Computed values

Calculations on ThSiTe in I4/mmm with GGA-PBE yield a magnetic moment of 0.00 μ_B/atom.
Calculations on MnNpF6 in R-3 with r2SCAN+U yield a heat of formation of -3.59 eV/atom.
Calculations on V(HF2)F2 in C2/m with r2SCAN meta-GGA yield a density of 2.80 g/cm^3 and a cohesive energy of the solid of 4.46 eV/atom.
With r2SCAN meta-GGA, we obtain for BaCu2Cd(CN)6 in P1 a theoretical energy band gap of 1.98 eV.
Calculations on Zr8CuCd in P4/mmm with r2SCAN+rVV10 yield a heat of formation of -0.05 eV/atom.
With r2SCAN meta-GGA, we obtain for LiNi2O4 spinel a density of 4.87 g/cm^3, an energy relative to competing phases of 20 meV per atom, a cohesive energy of the solid of 4.50 eV/atom and an electronic DOS g(EF) of 0.47 per eV per atom.
Calculations on BiSeI in Pnma with r2SCAN+D4 yield a heat of formation of -0.49 eV/atom. Experiment gives it a formation enthalpy of -103 kJ/mol (at 298 K, by electromotive force measurements).
With r2SCAN linear response, we obtain for FeSbO4 in I4_1md (transition: Néel) a Weiss constant θ from linear-response Jij of -657 K and a spin-wave bandwidth (linear response) of 53 meV.
Calculations on PbZrF6 in Cmme with GGA-PBE yield a volume of 14.7 Å³ per atom.
Calculations on Zr2Nb3Si4 in P2_1/c with r2SCAN meta-GGA yield a volume of 16.7 Å³ per atom.
Calculations on Hf3P in I-4 with r2SCAN meta-GGA yield a magnetic moment of 0.00 μ_B/atom.
With HSE06 hybrid DFT, we obtain for stannite Cu2HgSnSe4 a theoretical energy band gap of 0.35 eV. When it is measured, the band gap is 0.17 eV (tetragonal).
With r2SCAN+U, we obtain for TlNiO3 perovskite in P2_1/c a maximum on-site magnetic moment of 1.55 μB, a Js of 0.22 T and a FM stabilisation energy against the most favourable competing order of 18 meV per magnetic atom.
Calculations on Y2TcO4 in Cmce (bands: r2scan, kelvin: 600) with r2SCAN+DMFT on the frontier bands at 600 K, paramagnetic yield a band gap in the paramagnetic state (frontier-band DMFT) of 1.6 eV and a paramagnetic-state persistent on-site moment (one Cartesian component) from dynamical mean-field theory on the frontier bands of 2.9 μB.
With optB86b-vdW, we obtain for AcCl2F in C2/m a volume of 23.3 Å³ per atom.
With HSE06 hybrid DFT, we obtain for Ni4TeO8 in C2/m a spin-alignment-induced bandgap narrowing in HSE06 of -0.16 eV and a FM-state bandgap (HSE06) of 1.94 eV.